DFT results

| compound | symmetry | system | functional | remark | result | experimental value |
|---|---|---|---|---|---|---|
| beta-LaSc3B4O12 | R32 | - | HSE06 | - | theoretical min. direct gap 6.607 eV | - |
| Cs₂HgSe (cesium mercury selenide) | Pm3̄m | - | MACE-MPA-0 (machine-learned potential) | - | formation energy -0.73 eV/atom | - |
| half-Heusler TaFeSb | F4̄3m | - | PBEsol | - | harmonic mean of the directional hole effective masses 0.926 m_e; Hill-averaged shear modulus G_H 97.22 GPa; modulus of elasticity (Hill average) 249.6 GPa; c11 355.3 GPa; c12 111.1 GPa | - |
| rhodium ditelluride (RhTe₂) | Pa3̄ | - | r2SCAN | - | electronic density of states near the Fermi level (within about 0.4 eV) 0.617 states/eV per atom | - |
| wurtzite CuCl | P63mc | -1% uniaxial strain along [1-100] | PET-OMat-S+D3(BJ) (machine-learned potential) | without LO-TO splitting | highest phonon wavenumber at q = 0 (without LO–TO splitting) 277 cm-1 | unstrained CuCl (F-43m): highest zone-centre phonon 166 cm⁻¹ (4.2 K, inelastic neutron scattering) |
| MgZnBiI (magnesium zinc bismuth iodide) | P3m1 | - | SevenNet-0 (machine-learned potential) | doubtful: it relaxed to a cell whose proportions differ from the given one's by over 8% | lowest optical phonon frequency at Γ (imaginary shown as negative) 31.54 cm-1 | - |
| double perovskite Cs2CuBiCl6 | Fm-3m | at 2 GPa | HSE06 | - | theoretical band gap 2.10 eV | - |
| PtSnS2Se2 | P3m1 | - | B3LYP | - | theoretical min. direct gap 2.114 eV | - |
| intermetallic Au₂AgSn₃ | R3̄c | - | PBEsol | without LO-TO splitting | highest phonon wavenumber at q = 0 (without LO–TO splitting) 182 cm-1 | - |
| dialuminum trisulfide (Al₂S₃) | R3̄c | - | PBEsol | - | electron effective mass m* 0.45 m_e | - |
| wurtzite aluminium arsenide | P6₃mc | - | PET-OMAD-S (machine-learned potential) | - | average volume per atom 22.9 Å^3/atom | AlAs (F-43m): volume 22.67 Å³/atom (diffraction) |
| In4P2AsSb | R3m | - | PBE | - | lowest optical phonon frequency at Γ (imaginary shown as negative) 30.78 cm-1 | - |
| Cd₂SbI | P4/mmm | - | PET-MAD-S 1.6 (machine-learned potential) | - | c44 23.04 GPa; isotropic Poisson ratio (VRH) 0.343 | - |
| AlIn₂GaAs₄ (aluminum indium gallium arsenide) | P4̄2m | uniaxial [001] strain of +0.8% | rSCAN | - | theoretical min. direct gap 0.676 eV | - |
| Mg₂SiSe₆S | - | atomically thin sheet | PW91 | - | theoretical min. direct gap 1.354 eV | - |
| intermetallic AuGa₂ | Fm3̄m | - | r2SCAN | - | bulk modulus K 87 GPa | - |